DFT results

We ran LAK on the (100) surface plane of InAl2P2Sb (I-4m2, no. 119) (8.2 Å film) and found that its ionization energy is 5.16 eV.

We ran DFT (r2SCAN) on the (11-20) surface plane of NaTl2CrCl6 (P-3m1, no. 164) (13.8 Å film) and found that its ionization energy is 6.95 eV.

When the (110) surface plane of lithium cadmium borate (P-1, no. 2) (13.1 Å film) is calculated with HSEsol, the ionization energy is 6.20 eV.

We ran hybrid DFT (HSE06) on the (11-20) surface plane of InBP2 (R3m, no. 160) (3.6 Å film) (remark: doubtful: this k-mesh is coarse for a metal) and found that its ionization energy is 5.66 eV.

When the (010) surface of CsK2Br3 (Immm) (6.9 Å film) is calculated with DFT (r2SCAN), the ionization energy is 6.03 eV.

When the (11-20) surface of BeHgS2 (R3m) (5.6 Å film) is calculated with DFT-PBEsol, the ionization energy is 5.98 eV.

We ran hybrid DFT (HSE06) on the (100) surface of Hg3STe2 (I-4m2) (6.7 Å film) and found that its ionization energy is 5.42 eV.

When the (100) surface plane of calcium orthostannate (Pbam, no. 55) (14.3 Å film) is calculated with optB88-vdW, the ionization energy is 5.57 eV.

When a (010) thin film of HgGa2Se2 (about 9 Å thick ({11-20} on the underlying hexagonal axes), with Te for the outermost Se) is calculated with sX-LDA, the ionization energy is 5.01 eV.

When a free-standing 2D crystal of zirconium diselenide (R-3m, no. 166) (1 layer) is calculated with N12-SX, the ionization energy is 6.04 eV. Experimentally, ZrSe2 (P-3m1) has an ionisation energy of 6.12 eV (single crystal, (001) face, photoemission).

We ran HSE12s on the (100) surface plane of calcium nitride (C2/m, no. 12) (4.9 Å film) and found that its ionization energy is 2.69 eV.

We ran DFT-PBEsol on the (010) surface plane of Ga3NPSb (Cm, no. 8) (3.7 Å film) and found that its ionization energy is 5.39 eV.

We ran HISS on the (10-10) surface plane of LiOsF6 (R-3, no. 148) (4.6 Å film) and found that its ionization energy is 10.29 eV.

When a sheet of RhGaSe3 is calculated with DFT (LDA), the ionization energy is 5.68 eV.

We ran DFT (LDA) on the (100) surface of Rb2NiH4 (I4/mmm) (14.6 Å film) and found that its ionization energy is 3.52 eV.

When the (010) surface plane of In3Ga2PAs4 (Cm, no. 8) (4.2 Å film) is calculated with hybrid DFT (HSE06), the ionization energy is 5.63 eV.

When the (110) surface plane of CsClF (I4/mmm, no. 139) (12.0 Å film) is calculated with hybrid DFT (HSE06), the ionization energy is 7.13 eV.

We ran HSE06+D3 on a free-standing 2D crystal of Zr2Sn3Se10 (C2/m, no. 12) (2 layers) and found that its ionization energy is 6.44 eV.

We ran DFT (LDA) on the (11-20) surface plane of CdHgS2 (R3m, no. 160) (8.3 Å film) and found that its ionization energy is 6.00 eV.

When the (001) surface of La2CrO6 (C2/c) (12.0 Å film) is calculated with optB88-vdW, the ionization energy is 5.25 eV.

We ran DFT-PBEsol on the (110) surface plane of ZnSiSb2 (I-42d, no. 122) (12.8 Å film) and found that its ionization energy is 4.64 eV.

We ran hybrid DFT (HSE06) on a (001) thin film of Na2TiO3 (about 8 Å thick, with K for the outermost Na) and found that its ionization energy is 5.05 eV.

When the (010) surface plane of CdZn2Se3 (Cc, no. 9) (12.3 Å film) is calculated with DFT-PBEsol, the ionization energy is 5.63 eV.

When the (11-20) surface of Cs2PbF6 (P-3m1) (6.4 Å film) is calculated with HSEsol, the ionization energy is 9.18 eV.